Calculated properties

HfTi₅Ga₆ [Immm, #71] was studied in PBEsol, where its bulk modulus equals 127 GPa.
A neutral Ge monovacancy (site 1 of 5) in Ge₅Si₇C₄ [P1, #1] (32-atom supercell) was studied in r2SCAN, where its DOS within ~0.4 eV of EF equals 0.161 states/eV per atom.
Within TASK, Ti replacing Al (site 2 of 2) in GaAl₆P₇ [R3, #146] (1 out of 12) is found to have a total spin magnetic moment of the cell of 1 μB and a maximum site-projected spin moment of 0.946 μB.
IrCoCuAl [F4̄3m, #216] was studied in PBEsol+DMFT, where its largest local d moment surviving at long times in the paramagnet equals 0.689 μB, its maximum short-time (τ = 0) d-shell moment equals 1.516 μB and its effective mass enhancement equals 1.720.
The (11-20) surface of La2SbSe [R-3m] (11.1 Å film) was studied in r2SCAN+SOC, where its DOS within ~0.2 eV of EF equals 0.528 states/eV per atom.
Within HISS, the (100) surface of Cs2CaClI3 [Immm] (10.7 Å film) is found to have a theoretical electronic band gap of 4.98 eV.
Within HSE06+D3, an atomically thin sheet of NbS₂F₂ [P1̄, #2] (layer number N = 1) is found to have an energy of cleavage of 0.22 J m⁻².
Within r2SCAN, the (001) face of Mg₅Rh₆Cu [Immm, #71] (13.0 Å slab) is found to have a theoretical electronic band gap of 0.00 eV.
Within r2SCAN+D3(BJ), the (010) face of CuGeNO [Pmc2₁, #26] (13.5 Å slab) is found to have a valence band maximum below the vacuum level of 5.65 eV.
Si substituting for Bi in NaBiTi2O6 [P4mm] (1 in 4) was studied in HSE06, where its theoretical largest gap near EF equals 3.683 eV, its theoretical ε(lowest unoccupied) − ε(highest occupied) equals 0.000 eV, its total spin magnetic moment of the cell equals 1 μB and its maximum site-projected spin moment equals 0.131 μB. When undoped Bi0.5Na0.5TiO3 (rhombohedral perovskite, R3c) is measured, the band gap is 3.07 eV (powder, UV-vis absorption).
A neutral S monovacancy (site 2 of 9) in a sheet of HfSn₄S₉Se (30-atom host supercell, chemical potentials taken from the elemental phases) was studied in r2SCAN, where its E_form equals 1.95 eV.
Sr replacing La in LaPdSi [P2₁3, #198] (1 out of 8) was studied in PBEsol, where its DOS within ~0.4 eV of EF equals 0.557 states/eV per atom.
Within r2SCAN, Ga substituting for Al in Sc4InAlN6 [P2/m] (1 in 4) is found to have a substitution energy of 2.08 eV.
Neutral interstitial Al in Ga₄Al₃As₇ [Imm2, #44] (28-atom host supercell, chemical potentials taken from the elemental phases) was studied in PET-OMat-S (machine-learned potential), where its E_form equals 2.67 eV.
Ti₂NbWCo₂ [I4/mmm, #139] was studied in r2SCAN, where its DOS within ~0.4 eV of EF equals 0.919 states/eV per atom and its ΔE_mix vs. P4/mmm Ti₃WCo₂ and P4/mmm Nb₃WCo₂ equals 28.26 meV atom⁻¹.
Within SevenNet-l3i5+D3(BJ) (machine-learned potential), a neutral F monovacancy in CsSrF₃ [R3̄c, #167] (30-atom host supercell, chemical potentials taken from the elemental phases) is found to have an E_form of 4.94 eV.